First-principles data

PBE run on tetragonal Hf2CaSrO6 in P4/mmm, 12 GPa finished: volume = 13.1 Å³/atom
revPBE run on SiGe in R-3m finished: volume = 22.5 Å³/atom
PBE run on chalcopyrite MgSiAs2 in I-42d finished: volume = 24.1 Å³/atom
RPBE run on orthorhombic HfSi in Cmmm (remark: without LO-TO splitting) finished: maximum zone-center phonon frequency (no LO-TO splitting) = 304 cm⁻¹
r²SCAN run on monoclinic Al6P5As in Cm, lattice fixed to that of Ga6P5As finished: mean NN distance = 2.367 Å, average of the 4 shortest interatomic distances from the Al site = 2.377 Å
AM05 run on B1 MgTe finished: volume = 25.9 Å³/atom [observed: MgTe (P63mc): volume = 32.42 Å³/atom (diffraction)]
r²SCAN run on tetragonal MnSr2TeO6 in I4/m (remark: not the ground state; doubtful: it includes the strain energy of another functional's geometry) finished: enthalpy of formation = -2.32 eV atom⁻¹
r²SCAN run on monoclinic Zn3S2Se in Cm, ε_[100] = -2.4%, uniaxial finished: a-axis lattice constant = 14.03 Å, unit cell dimension b = 3.891 Å, cell length c = 9.320 Å, ρ_calc = 4.602 g cm⁻³, mean NN distance = 2.340 Å, shortest Se nearest-neighbour distance = 2.408 Å
B3LYP run on β-H2NiO2, 2 GPa finished: highest spin magnetic moment among all atomic sites = 1.684 Bohr magnetons [observed: H2NiO2 (beta, brucite type, P-3m1) at ambient pressure: ordered moment = 2 μB (powder, for Ni, neutron diffraction)]
PBE run on orthorhombic Ni4Fe6Re2Pr in Immm finished: a-axis lattice constant = 4.752 Å, unit cell dimension b = 8.454 Å, cell length c = 8.616 Å
PBEsol run on tetragonal Ru2CaSrO6 in I-42m finished: enthalpy of formation = -1.90 eV atom⁻¹
PBE+D3(BJ) run on monoclinic Bi3SbTe6 in Pm, ε_biax = +4.5% in the (001) plane finished: a-axis lattice constant = 7.891 Å, unit cell dimension b = 4.551 Å, cell length c = 9.924 Å, ρ_calc = 7.315 g cm⁻³, mean NN distance = 3.103 Å, shortest Sb nearest-neighbour distance = 3.007 Å